Calculated properties

| formula | space group | case | expt. | theory | calculated band gap [eV] |
|---|---|---|---|---|---|
| rock-salt PbSe | Fm-3m | +3% uniaxial strain along [110] | unstrained PbSe (Fm-3m): band gap 0.26 eV (295 K, optical absorption edge) | rev-vdW-DF2 | 0.15 |
| MgZn3S4 | Pmm2 | +3% biaxial strain in the (001) plane, other dimensions held | Zn0.75Mg0.25S (alloy, P63mc): band gap 3.95 eV (film, 300 K, optical transmission) | HSE06@PBE | 3.03 |